First-principles data

Calculations on the (101̄4) surface of rhombohedral VScC₂ (space group R3̄m) with the study of adsorption in HSE06 (starting from r²SCAN's structures) yield an E_ads(O) from HSE06 of -0.59 eV.
Calculations on V(N)⁰ in tetragonal Ga₄NiN₅ (space group P4̄m2) with r2SCAN yield a change in net magnetic moment per vacancy of 0.00 μB.
With r²SCAN+rVV10, we obtain for rhombohedral antimony (space group R3̄m) an average volume per atom of 30.7 Å^3/atom. As measured, it has a volume of 29.96 Å³/atom (4 K, diffraction).
Calculations on monoclinic SnGa₄O₈ (space group C2/m) with r²SCANh yield an average volume per atom of 11.4 Å^3/atom.
With r2SCAN, we obtain for the (112̄1) surface of hexagonal BeTa₃B₅ (space group P6̄2m) a surface energy of 2.25 J/m^2.
Calculations on rhombohedral Al₂NiMn (space group R3̄m) (transition: Néel) with r²SCAN linear response yield a θ_CW (linear response) of 754 K.
Calculations on monoclinic Bi₃AuCu (space group P2₁/m) with r²SCAN+rVV10 yield a net spin moment of 0.00 μ_B/atom.
Calculations on the (001) surface of Zr4TaC5 (space group I4/m) with r2SCAN (remark: on (001), N next to Zr, H to C) yield a r²SCAN co-adsorption energy of adjacent NH₃ fragments of -0.35 eV.
Calculations on orthorhombic GaCuNiGe (space group Pmc2₁) with r2SCAN yield a ΔH_f of -0.12 eV/atom.
With r2SCAN, we obtain for rhombohedral Ni₁₅Hf₃Mg₃Si₇ (space group R3m) a bulk modulus B of 171 GPa.
With r2SCAN, we obtain for hexagonal CuY₃SiS₇ (space group P6₃) a crystallographic density D_x of 4.01 g/cm3, an energy relative to competing phases of -30 meV atom⁻¹ and a cohesion energy of 5.24 eV/atom. When it is measured, the density is 4.069 g/cm³ (hexagonal, X-ray density).
Calculations on Sc9Sb3N8 (space group P-3m1) with r2SCAN yield a crystallographic density D_x of 5.16 g/cm3, an energy relative to competing phases of 72 meV atom⁻¹, a cohesion energy of 5.89 eV/atom and an electronic density of states at the Fermi level N(E_F) of 0.13 per eV per atom.